First-principles data

crystal; space group; theory; remark; calculated E_gap [eV]; expt.
NaNbS2; P63/mmc; HSE06+D3; -; 1.18; -
elpasolite VKCs2F6; -; HSE06; -; 3.52; -
cadmium thioaluminate; I-42m; HSEsol; -; 3.59; CdAl2S4 (I-4): band gap 3.94 eV (single crystal, 85 K, transmittance and reflectance)
GaLiSi2O6; Aea2; HSE06; -; 6.33; -
AlTlO2; Fd-3m; HSE06; -; 3.43; -
V2GaMn3O8; P1; r2SCAN; -; 0.16; -
Os3VZr2; P63/mmc; PBE; -; 0.00; -
AgGdCaF6; P-6; r2SCAN; -; 4.04; -
NiAs-type manganese selenide; P63/mmc; r2SCAN; -; 1.14; MnSe (NaCl type, Fm-3m): band gap 2.5 eV
Ho5O5Br3Cl2; P4/n; HSE06; 4f levels left out; 5.91; -
K5CuAs2; P63/mmc; HSE06; -; 1.00; -
Ca2BN2Cl; C2/m; r2SCAN; -; 2.75; Ca2BN2Cl (Pnma): band gap 3.99 eV (powder, diffuse reflectance)
lanthanum fluorosulfide; P4/nmm; r²SCAN+rVV10; -; 1.82; band gap 2.71 eV (powder, diffuse reflectance)
Zn2Mn2KAs3; P-4m2; r2SCAN; -; 0.90; -
stishovite (silica); P42/mnm; r²SCAN0; -; 9.49; optical gap 8.75 eV (single crystal, 290 K, optical absorption threshold)
Bi2LiNa5; P4/nmm; r²SCAN+rVV10; -; 0.40; -
BeLi2Cl4; Pnma; r²SCAN0; -; 9.05; -
GaI2Br; P21/c; HSE06; -; 3.66; -
K2PtCl6-type rubidium hexachlorotitanate; -; HSE06; -; 3.46; -
lithium hexafluorophosphate; Fm-3m; PBE0; -; 11.14; -
Ca4TeSeS2; R-3m; HSE06; -; 2.08; -
MnNi3N; P4/mmm; r2SCAN; -; 0.00; -
CaSrBr2F2; Pmma; HSE06; -; 6.24; -
ScKS2; R-3m; HSE06; -; 2.79; -